Simulation summary

* O1-nickel dioxide: LDA (remark: doubtful: it relaxed to a cell whose proportions differ from the given one's by over 8%) theoretical direct band gap 0.883 eV
* Ca2V2O7 [P-1], +2% biaxial strain in the (001) plane: HSEsol theoretical band gap 4.4 eV; vs measured: unstrained Ca2V2O7 (P-1): band gap = 2.67 eV (powder, UV-visible absorption edge)
* MgTaIrZn [F-43m]: BLYP ΔH_f -0.5 eV/atom
* MgZr [P4/nmm]: PBEsol atomic volume 22 Å³/atom
* InTlMgCl₄ [Cm]: PBEsol atomic volume 26 Å³/atom
* In₃NaP₂Se₂ [P-4m2]: PBEsol frequency of the lowest Γ-point optical mode (negative values denote imaginary frequencies) 35.21 cm^-1
* NaHCl₂ [Pnnm]: PBEsol static relative permittivity 8
* wurtzite BeO [P63mc], +2% uniaxial strain along [1-100], other dimensions held: SG4 (remark: without LO-TO splitting) top zone-centre optical mode 855 cm^-1; vs measured: unstrained BeO (bromellite, P63mc): highest zone-centre phonon = 1097 cm⁻¹ (Raman)
* CuRuHfSi₂ [I-4m2]: TM atomic volume 14 Å³/atom
* CSi₂ [I4₁/amd]: r²SCAN atomic volume 13 Å³/atom
* Cu₃PSSe₃ [Cm]: PBEsol atomic volume 19 Å³/atom
* HfSnO₃ [R3m]: PBEsol static relative permittivity 25